DFT results

- B2NbO8Ta [I-4m2, #119], +2% strain along [110], no Poisson relaxation: LDA (remark: doubtful: the result may have an error that comes from the set-up or the analysis) CBM effective mass 3.57 m_0
- Cu2In5 [I4/mmm, #139], at p = 8 GPa: r2SCAN average volume per atom 18.9 Å³/atom
- InN3ScY [P3m1, #156]: PET-MAD-S 1.6 (machine-learned potential) bulk modulus K 173 GPa
- BeTe2Zn [P3m1, #156]: PBEsol enthalpy of formation -0.34 eV/atom
- TaWNbAsP2 [Cm]: LDA average volume per atom 15.3 Å³/atom
- Fe2NiPt [I4/mmm, #139], in the Fe2CoNi lattice: PBEsol magnetic moment 1.53 μ_B/atom
- germanium(II) selenide, two-dimensional crystal, both in-plane lattice constants changed by +1.5%: HSE06 valence band maximum below the vacuum level 4.71 eV
- Ag3Al4LiO8 [C2, #5]: MACE-MPA-0 (machine-learned potential) average volume per atom 13.0 Å³/atom
- Si4Ti2VW [Pmm2, #25]: SevenNet-l3i5 (machine-learned potential) (remark: doubtful: it relaxed to a cell whose proportions differ from the given one's by over 8%) enthalpy of formation -0.46 eV/atom
- Bi2Co3In2Pd3 [Pmm2, #25], (010)-plane biaxial strain: +1%: PBEsol average volume per atom 18.0 Å³/atom
- YRh3C [Pm-3m], +3% uniaxial strain along [111]: PBEsol lowest zone-center optical phonon frequency (negative if imaginary) 88.23 cm^-1
- GeSiSn2 [Pmm2, #25]: PBEsol average volume per atom 27.6 Å³/atom
- BaPbSe6V2 [P-6m2, #187], at p = 6 GPa: PBEsol N(E) within ~0.2 eV of EF 0.746 states/eV per atom, DOS spin polarization near EF 66.60 %, maximum spin magnetic moment on a single atom 0.650 Bohr magnetons
- LaPb3 [Pm-3m, #221], in the LaSn3 lattice: r2SCAN computed band gap 0.00 eV; vs measured: unstrained LaPb3 (Cu3Au type, Pm-3m): band gap = 0 eV (a metal, no gap)
- B2 ZrRu [Pm-3m], at 10 GPa: RPBE N(E) within ~0.2 eV of EF 0.297 states/eV per atom, mean Fermi speed 6.330 10⁵ m/s
- CdS2Zn [P6_3mc, #186], (10-10)-plane biaxial strain: +2%: WC CBM effective mass 0.13 m_0
- H3O9P3Sc2 [P6_3/m, #176], (0001)-plane biaxial strain: +0.75%: HSE06 computed smallest direct gap 6.682 eV
- Cd2PtZn [P4/mmm, #123], uniaxially strained by +2% along [001]: LDA N(E) within ~0.2 eV of EF 0.338 states/eV per atom, mean Fermi speed 9.688 10⁵ m/s, σ (uniaxial, tension positive) 1.029 GPa
- AsNi2SbZn2 [P4mm, #99]: optB88-vdW lowest zone-center optical phonon frequency (negative if imaginary) 90.87 cm^-1
- SSe3Zr2 [P3m1, #156]: rev-vdW-DF2 average volume per atom 24.8 Å³/atom
- tetragonal SiS2 [I-42d]: LDA enthalpy of formation -0.74 eV/atom; vs measured: SiS2 (Ibam): formation enthalpy = -250.6 kJ/mol, or -0.8658 eV/atom (298 K)
- AlGaIn4P6 [P3m1, #156]: RPBE CBM effective mass 0.15 m_0
- orthorhombic stannous selenide [Pnma, #62]: rev-vdW-DF2 average volume per atom 27.4 Å³/atom; vs measured: SnSe (Fm-3m): volume = 27.27 Å³/atom (diffraction)
- ZnMn2Se4 [Fd-3m]: PW91 computed band gap 0.00 eV